Calculated properties

| Compound | Space group | Case | observed | Method | Remark | Result |
|---|---|---|---|---|---|---|
| Cu1 Nb1 Ni1 | No. 74 | SL with (m, n) = (1, 1) | - | TM | - | density of states within about 0.4 eV of the Fermi energy 1.343 states/eV per atom |
| Au1 Ce1 Si1 | No. 186 | - | - | PBEsol | - | formation energy -0.74 eV per atom |
| Co2 Cu1 Pd1 Pt1 Si1 | No. 115 | SL with (m, n) = (2, 2) | - | MACE-MPA-0 (machine-learned potential) | - | compression modulus 136 GPa |
| Au3 Ga1 Se4 | No. 121 | - | - | r2SCAN+D4 | - | density of states within about 0.4 eV of the Fermi energy 0.492 states/eV per atom |
| WB4 | Immm | - | - | r2SCAN | - | calculated energy gap 0.00 eV |
| Sr2FeCuO4 | Amm2 | 1 + 1 superlattice | - | r2SCAN | - | ρ 5.118 g/cc; average distance from each atom to its closest neighbor 2.066 Å; a 3.943 Å; b-axis length 3.604 Å; c 16.38 Å; Cu–neighbour distance averaged over the 4 closest atoms 1.970 Å |
| Pd1 Ta2 | No. 129 | - | - | LDA | doubtful: it includes the strain energy of another functional's geometry | formation energy -0.25 eV per atom |
| GeP (germanium phosphide) | - | freestanding sheet, 2L, parallel, top-layer P over bottom-layer Ge | - | r2SCAN+D3(BJ) | - | conduction band minimum below the vacuum level 4.63 eV |
| MoNi3 | Pm-3m | - | - | HSE06 | - | total magnetic moment per atom 0.53 μB per atom |
| As1 Nb1 Si1 | No. 129 | - | volume = 16.04 Å³/atom (diffraction) | PET-OMat-S (machine-learned potential) | - | average volume per atom 16.4 Å³/atom |
| Be1 Cd2 S1 Se2 | No. 44 | - | - | PBEsol | - | formation energy -0.61 eV per atom |
| Cu1 Lu1 Si1 | No. 194 | - | - | SOGGA | - | density of states within about 0.4 eV of the Fermi energy 0.397 states/eV per atom |
| Cu1 Fe1 Pd2 | No. 123 | - | - | PBEsol+DMFT | - | maximum long-time d-shell magnetic moment in the paramagnetic phase 2.821 Bohr magnetons; largest instantaneous d-shell magnetic moment 2.962 Bohr magnetons |
| ordered CoVSe₁.₅S₁.₅ | No. 2 | SL with (m, n) = (2, 2) | - | r2SCAN | - | formation energy -0.70 eV per atom |
| Al1 Nb1 | No. 123 | - | - | BEEF-vdW | - | density of states within about 0.4 eV of the Fermi energy 0.563 states/eV per atom; elastic modulus C11 302.9 GPa; elastic modulus C12 38.00 GPa; elastic modulus C13 106.3 GPa; elastic modulus C33 207.8 GPa; elastic modulus C44 107.1 GPa |
| AlAs (aluminum arsenide) | No. 136 | - | AlAs (F-43m): density = 3.729 g/cm³ (300 K) | HSE06 | - | a 6.900 Å; c 4.030 Å; ρ 3.528 g/cc; average distance from each atom to its closest neighbor 2.442 Å; As–neighbour distance averaged over the 4 closest atoms 2.459 Å |